When Rh4Be5 (P-31m) is calculated with DFT (r2SCAN), the cell volume per atom is 10.4 Å³ per atom.
When rutile HfO<sub>2</sub> is calculated with hybrid DFT (HSE06), the cell volume per atom is 12.6 Å³ per atom. When HfO2 (P21/c) is measured, the volume is 11.53 Å³/atom (diffraction).
We ran DFT (r2SCAN) on triclinic Pr<sub>10</sub>Si<sub>6</sub>O<sub>20</sub>CN<sub>6</sub> (P-1, triclinic) and found that its cell volume per atom is 13.7 Å³ per atom.
When orthorhombic In<sub>4</sub>NiCa (Cmcm, orthorhombic) is calculated with DFT (r2SCAN), the cell volume per atom is 22.4 Å³ per atom. As measured, it has a volume of 22.13 Å³/atom (diffraction).